compound, symmetry, system, method, remark, mean atomic volume [Å3/atom], observed
trigonal GeSi, "P3m1, trigonal", -, PET-OMat-S+D3(BJ) (machine-learned potential), -, 21, -
hexagonal GaN3Sr3, "P6_3/m, hexagonal", -, GGA-PBEsol, -, 19, "volume 19.25 Å³/atom (235 K, diffraction)"
Ti6IrAu, Pm-3, -1.5% uniaxial strain along [001], GGA-PBEsol, -, 16, -
orthorhombic F6MnRbZn, "Imma, orthorhombic", -, PBE+U, -, 16, -
tetragonal FeRu, "P4/mmm, tetragonal", uniaxial strain ε = +0.5% along [100], SevenNet-l3i5 (machine-learned potential), -, 12, -
Al5P3As2, I-4m2, -, PET-OMat-S (machine-learned potential), -, 22, -
L1₁-ordered CuPt, -, -, PET-OMAD-S (machine-learned potential), -, 13, -
orthorhombic Ba2O6TiZr, "Pmm2, orthorhombic", 6 GPa, rigid-ion Morse (force field), doubtful, 13, -
monoclinic Ge2N4Si, "P2_1/m, monoclinic", ε_biax = +1.5% in the (001) plane, SevenNet-0 (machine-learned potential), -, 12, -
Cs2AgBiBr6, Fm-3m, -0.75% uniaxial strain along [111], PET-MAD-S 1.6 (machine-learned potential), -, 36, -
rhombohedral B2NbTa, "R-3m, rhombohedral", -, MACE-MPA-0 (machine-learned potential), -, 12, -
monoclinic CCrNTi, "Cm, monoclinic", ε_biax = +1.5% in the (001) plane, GGA-PBEsol, -, 9, -
hexagonal Al3Sb3Zr10, "P-62m, hexagonal", ε_biax = +1.2% in the (0001) plane, SevenNet-l3i5 (machine-learned potential), -, 22, -
monoclinic MoS6SnTi, "Cm, monoclinic", -, LDA, -, 18, -
trigonal MoN2W, "P3m1, trigonal", 6 GPa, GGA-PBEsol, -, 10, -
tetragonal perovskite O3RuSr, "I4/mcm, tetragonal", uniaxial strain ε = +2.4% along [100], SevenNet-0 (machine-learned potential), -, 13, unstrained O3RuSr (Pnma): volume 12.08 Å³/atom (diffraction)